{"formula": "Bi1 Li2 O6 P1", "sg": "#146", "xc": "DFT-PBE", "effective mass of electrons [m_0]": 0.55}
{"formula": "Ni", "sg": "Fm-3m", "xc": "DFT-PBE", "V/N [Å³ per atom]": 11, "measured": "volume = 10.94 Å³/atom (diffraction)"}
{"formula": "Na1 O3 Ta1", "sg": "#127", "case": "at p = 8 GPa", "xc": "PET-OMAD-S (machine-learned potential)", "V/N [Å³ per atom]": 11, "measured": "Na1 O3 Ta1 (Pnma) at ambient pressure: volume = 11.74 Å³/atom (diffraction)"}
{"formula": "defect chalcopyrite ZnGa2Se4", "case": "biaxial ε_∥ = +2%, (001) plane", "xc": "LDA (VWN)", "calculated band-gap energy [eV]": 1.3, "measured": "unstrained ZnGa2Se4 (defect chalcopyrite, I-4): band gap = 2.2 eV (298 K, approximate)"}
{"formula": "SnSiC2", "sg": "P-4m2", "xc": "DFT (LDA)", "calculated lowest direct bandgap [eV]": 2.093}
{"formula": "Ba1 O6 Sb2", "sg": "#162", "case": "biaxial ε_∥ = -3.6%, (11-20) plane", "xc": "HSE06@PBE", "calculated lowest direct bandgap [eV]": 4.802}
{"formula": "Al2 C4 Hf3 Nb3", "sg": "#156", "case": "at p = 8 GPa", "xc": "PBE+SOC", "density of electronic states g(E) within roughly 0.4 eV on either side of the Fermi level [states/eV per atom]": 0.312}
{"formula": "Hf1 Pt1 Si1", "sg": "#216", "xc": "DFT-PBE", "C44 [GPa]": 80.10, "ν_H": 0.323, "longitudinal sound velocity v_l (polycrystalline) [km/s]": 4.600, "v_t (polycrystal) [km/s]": 2.352, "θ_D from elastic constants [K]": 294.0}
{"formula": "Pb7 S5 Te2", "sg": "#12", "case": "uniaxial strain ε = -0.75% along [010]", "xc": "DFT-PBEsol", "total energy per atom referenced to zero strain [meV per atom]": 0.280, "σ (uniaxial, tension positive) [GPa]": -0.436}
{"formula": "Ga2 In1 N3", "sg": "#119", "xc": "DFT-PBEsol", "hole effective mass (harmonic mean over directions) [m_0]": 0.210}
{"formula": "rutile SnO2", "sg": "#136", "case": "uniaxial strain ε = -1% along [001]", "xc": "HSE06@PBE", "calculated band-gap energy [eV]": 2.8, "measured": "unstrained SnO2 (P42/mnm): band gap = 3.54 eV"}
{"formula": "Nb1 O6 Sr2 Zr1", "sg": "#87", "case": "biaxial ε_∥ = +2.4%, (100) plane", "xc": "DFT (LDA)", "density of electronic states g(E) within roughly 0.2 eV on either side of the Fermi level [states/eV per atom]": 0.233, "total energy per atom referenced to zero strain [meV per atom]": 15.20, "mean in-plane stress σ_∥ (positive = tensile) [GPa]": 7.487}
{"formula": "S1 Te4 Zn5", "sg": "#160", "xc": "DFT-PBEsol", "hole effective mass (harmonic mean over directions) [m_0]": 0.200}
{"formula": "Ag1 Cu2 Sn1", "sg": "#187", "xc": "rSCAN", "density of electronic states g(E) within roughly 0.2 eV on either side of the Fermi level [states/eV per atom]": 0.395, "average electron speed at the Fermi level [10⁵ m/s]": 9.920}
{"formula": "Hf1 S1 Se1", "sg": "#156", "case": "uniaxial strain ε = -1.5% along [1-100]", "xc": "GW (G0W0@PBE)", "calculated lowest direct bandgap [eV]": 2.246}
{"formula": "Hf1 N1", "sg": "#194", "xc": "WC", "density of electronic states g(E) within roughly 0.2 eV on either side of the Fermi level [states/eV per atom]": 0.392, "average electron speed at the Fermi level [10⁵ m/s]": 4.896}
{"formula": "Al1 In1 O3", "sg": "#194", "xc": "DFT-r2SCAN", "hole effective mass (harmonic mean over directions) [m_0]": 1.484}
{"formula": "AuPb2Si2", "sg": "Aea2", "xc": "DFT-PBE", "calculated band-gap energy [eV]": 0.0}
{"formula": "P2 S6 Zr1", "sg": "#43", "case": "same cell size and shape as TiP2S6", "xc": "DFT-PBEsol", "nearest-neighbor distance averaged over all atoms [Å]": 2.085, "avg. NN distance at the Zr site (6 neighbors) [Å]": 2.544}
{"formula": "Ba1 O6 Sr1 Ti2", "sg": "#8", "case": "biaxial ε_∥ = +2%, (001) plane", "xc": "MACE-MPA-0+D3(BJ) (machine-learned potential)", "V/N [Å³ per atom]": 13}
{"formula": "P1 Si1", "sg": "#12", "case": "same cell size and shape as GeP", "xc": "LAK", "calculated lowest direct bandgap [eV]": 1.123, "measured": "unstrained P1 Si1 (Cmc21): band gap = 1.71 eV"}
{"formula": "CdI2-type MgI2", "case": "biaxial ε_∥ = +1.6%, (0001) plane", "xc": "r2SCAN+rVV10", "total energy per atom referenced to zero strain [meV per atom]": 3.172, "mean in-plane stress σ_∥ (positive = tensile) [GPa]": 0.925}
{"formula": "S1 Se1 Sn3 Te1", "sg": "#156", "xc": "r2SCAN+rVV10", "ΔH_f [eV/atom]": -0.4}
{"formula": "CoMnO3", "sg": "R-3", "case": "-1.6% biaxial strain in the (0001) plane", "xc": "DFT (LDA)", "remark": "not the ground state", "density of electronic states g(E) within roughly 0.2 eV on either side of the Fermi level [states/eV per atom]": 0.678, "spin polarisation in the vicinity of the Fermi level [%]": -73.63, "maximum local spin moment [μ_B]": 2.874}
{"formula": "N4 Nb1 Ta1 Zr2", "sg": "#25", "case": "biaxial ε_∥ = +1%, (001) plane", "xc": "DFT-r2SCAN", "V/N [Å³ per atom]": 11}
{"formula": "PtPdSe2S2", "sg": "P21/c", "case": "+0.8% biaxial strain in the (001) plane", "xc": "DFT-PBEsol", "calculated lowest direct bandgap [eV]": 0.756}
{"formula": "B2 N1 P1", "case": "2D slab, -0.8% uniaxial strain along the shortest lattice vector", "xc": "DFT-PBE", "IP [eV]": 4.8}
{"formula": "PtReS4", "sg": "P2/m", "case": "at 1 GPa", "xc": "rev-vdW-DF2", "V/N [Å³ per atom]": 18}
{"formula": "S2 W1", "sg": "#227", "xc": "DFT-PBEsol", "K_0 [GPa]": 89, "measured": "S2 W1 (P63/mmc): bulk modulus = 61 GPa"}
{"formula": "rock-salt NaI", "xc": "GW (G0W0@PBE)", "calculated lowest direct bandgap [eV]": 5.638, "measured": "band gap = 5.8 eV"}
{"formula": "Hf4Zr2CS5", "sg": "Cm", "xc": "DFT-r2SCAN", "V/N [Å³ per atom]": 17}
{"formula": "La1 Lu1 O6 Y2", "sg": "#156", "case": "(0001) in-plane biaxial strain of -2.25%, no out-of-plane cell relaxation", "xc": "DFT-PBE", "nearest-neighbor distance averaged over all atoms [Å]": 2.261, "smallest first-neighbour distance of yttrium [Å]": 2.181, "largest Y–ligand distance in the first coordination shell [Å]": 2.544}